Simulation summary

Formula	Space group	Case	Functional	Remark	Result	experimental value
NbZrMoHfO8	P2	-	DFT (PBEsol)	-	volume 13.4 Å^3/atom	-
K5Cl3Br2	R-3m	-	WC	-	direction-averaged hole mass m_h (harmonic mean) 1.874 m0	-
Os4Al13	C2/m	+0.75% uniaxial strain along [100]	DFT (PBE)	-	longest Al–neighbour distance in the first coordination sphere 3.350 Å; mean strain normal to the load axis -0.176 %	-
PbCu2PAs	P4mm	-	DFT-LDA	-	near-Fermi-level density of states (DOS, window half-width ≈ 0.2 eV) 0.356 states/eV per atom	-
ZrHfSeS3O2	-	nanosheet, -1% biaxial strain in its plane	DFT (PBE)	-	direction-averaged hole mass m_h (harmonic mean) 0.362 m0; strain energy 1.952 meV atom⁻¹; average in-plane stress σ_2D (+ tensile, − compressive) -1.329 N/m	-
AlBaSiH	P3m1	-0.5% biaxial strain in the (0001) plane	PET-MAD-S 1.6 (machine-learned potential)	-	volume 21.0 Å^3/atom	-
Li2AgSb	Fm-3m	-	PET-MAD-S 1.6 (machine-learned potential)	-	C11 38.51 GPa; C12 39.69 GPa; C44 41.60 GPa	-
Mo2TiC3	P-6m2	-	SevenNet-l3i5 (machine-learned potential)	-	volume 10.4 Å^3/atom	-
SnZr3S8	Imm2	-	r²SCAN+D3(BJ)-ATM	-	heat of formation -1.30 eV/atom	-
Pb2ZrNbO6	P4mm	-	vdW-DF-C09	-	near-Fermi-level density of states (DOS, window half-width ≈ 0.2 eV) 0.402 states/eV per atom	-
MgGePBi	R3m	at 2 GPa	revPBE	doubtful	near-Fermi-level density of states (DOS, window half-width ≈ 0.2 eV) 0.360 states/eV per atom	-
HgCdSe2	P-4m2	-1% biaxial strain in the (001) plane	SevenNet-l3i5+D3(BJ) (machine-learned potential)	-	volume 29.1 Å^3/atom	-
Ga2InNSb2	I-4m2	-	DFT (PBEsol)	-	heat of formation 0.19 eV/atom	-
NbTaTiN3	P3m1	-	PET-OMAD-S (machine-learned potential)	without LO-TO splitting	highest phonon wavenumber at q = 0 (without LO–TO splitting) 601 cm-1	-
CsFeS2	Immm	+3% biaxial strain in the (001) plane	r2SCAN meta-GGA	-	largest local spin magnetic moment μ_spin 3.366 μB	-
TiMoAl2	Pmmm	-	DFT (PBEsol)	-	volume 15.2 Å^3/atom	-
FeHgBa2S4	P4/mmm	-	SevenNet-l3i5 (machine-learned potential)	-	polycrystalline shear modulus in the Voigt-Reuss-Hill approximation 11.95 GPa; VRH Young's modulus 32.62 GPa; C11 60.23 GPa; C12 32.38 GPa; C13 24.80 GPa; C33 79.07 GPa	-
Hf2ZrTiSe8	I-42m	-	SevenNet-0 (machine-learned potential)	-	volume 23.3 Å^3/atom	-
SrSnTi2O6	I-42m	-	PBE+U	doubtful	m_e* 0.76 m0	-
MnRbSb	P4/nmm	-	DFT (PBE)	-	volume 31.5 Å^3/atom	volume 31.60 Å³/atom (diffraction)
NiAs-type TiS	-	-1% uniaxial strain along [0001]	DFT-LDA	-	near-Fermi-level density of states (DOS, window half-width ≈ 0.2 eV) 0.603 states/eV per atom; mean Fermi velocity ⟨v_F⟩ 2.930 10⁵ m/s; strain energy 1.272 meV atom⁻¹; σ_uniaxial (tensile > 0) -2.666 GPa	-
InPdLu	P-62m	+1% biaxial strain in the (0001) plane	PET-MAD-S 1.6 (machine-learned potential)	-	strain energy 0.882 meV atom⁻¹; mean in-plane stress (negative in compression) 0.727 GPa	-
AlGa2PAs2	P3m1	-	DFT (PBEsol)	-	volume 21.9 Å^3/atom	-
Al2Ti4CN	P-3m1	-	r²SCAN+rVV10	-	near-Fermi-level density of states (DOS, window half-width ≈ 0.2 eV) 0.426 states/eV per atom	-
In4P2AsSb	Pmm2	+0.75% uniaxial strain along [010]	PET-OMAD-S (machine-learned potential)	-	volume 28.3 Å^3/atom	-
NiPt2Co	Cm	-0.5% uniaxial strain along [100]	DFT (PBEsol)	-	longest Co–neighbour distance in the first coordination sphere 2.746 Å; mean strain normal to the load axis 0.164 %	-
K3Rb2Cl5	C2/m	+2% biaxial strain in the (001) plane	DFT (PBEsol)	-	longest Rb–neighbour distance in the first coordination sphere 3.394 Å; lattice strain Δd/d_0 of the (001) planes -1.609 %	-
Sc3BPb	Pm-3m	-	DFT (PBE)	-	unit cell dimension a 4.686 Å; density ρ 5.694 g/cm3; average nearest-neighbor distance 2.537 Å	a = 4.622 Å (diffraction)
GaAl3As4	Pm	-	B3LYP	-	theoretical energy band gap 2.25 eV	Ga0.25Al0.75As (alloy, F-43m): band gap 2.0 eV (300 K, indirect, Schottky barrier photoresponse)
KFeSe2	C2/c	+0.75% biaxial strain in the (001) plane	DFT (PBEsol)	-	longest Se–neighbour distance in the first coordination sphere 2.317 Å; lattice strain Δd/d_0 of the (001) planes -0.238 %	-
Au2Ag4Cl5Br	P3m1	-	PET-OMAD-S (machine-learned potential)	doubtful: it relaxed to a cell whose proportions differ from the given one's by over 8%	heat of formation -0.21 eV/atom	-
WZrS3Se	P3m1	-2.4% biaxial strain in the (0001) plane	r²SCAN+rVV10	-	theoretical energy band gap 0.00 eV	-